First-principles data

According to r²SCAN, half-Heusler ScPdBi (F-43m) (at 300 K) has a κ_L of 9.2 W/(m·K), an isotopically pure lattice thermal conductivity of 9.2 W/(m·K), a phonon thermal conductivity for a grain size of 100 nm of 4.6 W/(m·K), a lattice contribution to the thermal diffusivity of 5.2 mm²/s, an isochoric heat capacity Cv of 1.76 MJ/(m³ K) and a C_v-weighted anharmonic phonon linewidth as % of frequency of 0.66.

At the r²SCAN+U level, strontium cobalt ruthenium oxide (Sr6CoRu2O12) (C2/m) (at 300 K) shows a lattice thermal conductivity along the a axis of 2.9 W/(m·K), a lattice thermal conductivity along [010] of 3.4 W/(m·K) and a κ_L,c of 3.1 W/(m·K).

According to r²SCAN+U, bismuth nickel aluminum oxide (Bi2NiAlO6) (R3) (at 600 K) has a lattice thermal conductivity along the a axis of 2.3 W/(m·K), a lattice thermal conductivity along [010] of 2.3 W/(m·K) and a κ_L,c of 2.0 W/(m·K).

According to r²SCAN+rVV10, titanium trisulfide (P21/m) (at 300 K) has a κ_L of 8.5 W/(m·K), an isotopically pure lattice thermal conductivity of 8.6 W/(m·K), a phonon thermal conductivity for a grain size of 100 nm of 5.8 W/(m·K), a lattice contribution to the thermal diffusivity of 4.4 mm²/s, an isochoric heat capacity Cv of 1.93 MJ/(m³ K) and a C_v-weighted anharmonic phonon linewidth as % of frequency of 2.4. Measurements on it find a thermal conductivity of 3.7 W/(m K) (polycrystal, 95% dense, 325 K, laser flash diffusivity).

At the r²SCAN+rVV10 level, beta-zirconium nitride bromide (at 600 K) shows a lattice thermal conductivity along the a axis of 9.1 W/(m·K), a lattice thermal conductivity along [010] of 9.1 W/(m·K) and a κ_L,c of 0.89 W/(m·K).

According to r²SCAN, lanthanum molybdenum oxide (La2MoO6) (I41/acd) (at 600 K) has a κ_L of 1.9 W/(m·K), an isotopically pure lattice thermal conductivity of 1.9 W/(m·K), a phonon thermal conductivity for a grain size of 100 nm of 1.8 W/(m·K), a lattice contribution to the thermal diffusivity of 0.74 mm²/s, an isochoric heat capacity Cv of 2.57 MJ/(m³ K) and a C_v-weighted anharmonic phonon linewidth as % of frequency of 6.4.

At the r²SCAN level, copper palladium oxide (CuPdO2) (Pmna) (at 600 K) shows a κ_L of 25 W/(m·K), an isotopically pure lattice thermal conductivity of 25 W/(m·K), a phonon thermal conductivity for a grain size of 100 nm of 14 W/(m·K), a lattice contribution to the thermal diffusivity of 7.4 mm²/s, an isochoric heat capacity Cv of 3.34 MJ/(m³ K) and a C_v-weighted anharmonic phonon linewidth as % of frequency of 1.4.

According to r²SCAN+rVV10, Ni2P2Se3S3 (P1) (at 300 K) has a lattice thermal conductivity along the a axis of 9.6 W/(m·K), a lattice thermal conductivity along [010] of 9.2 W/(m·K) and a κ_L,c of 2.3 W/(m·K).